[B3LYP] monoclinic CrS: calculated bandgap energy = 2.61 eV
[HSE06] olivine-type Tm2ZnS4, at the r2SCAN geometry (remark: 4f levels left out): calculated bandgap energy = 3.34 eV; vs measured: band gap 3.6 eV (olivine type)
[PBE0] CsIO3 (R3m), on the r2SCAN structure: calculated bandgap energy = 5.03 eV; vs measured: band gap 4.2 eV (powder)
[PBE+D3] spinel LiTi2O4 (Fd-3m, #227): calculated bandgap energy = 0.00 eV
[an optimally tuned hybrid] NaSmP2S6 (P21/c), on the r2SCAN structure (remark: 4f levels left out): calculated bandgap energy = 4.47 eV
[HSE06, corrected for spin-orbit coupling] AlSb: calculated bandgap energy = 1.55 eV; vs measured: band gap 1.65 eV (indirect)
[revTPSS] monteponite (CdO): calculated bandgap energy = 0.00 eV; vs measured: optical gap 2.1 eV (mostly optical values, may exceed electronic gap)
[B3LYP] (NH4)6Sb4(SO4)3F12 (P3, #143) (remark: it relaxed far from the starting structure): calculated bandgap energy = 5.95 eV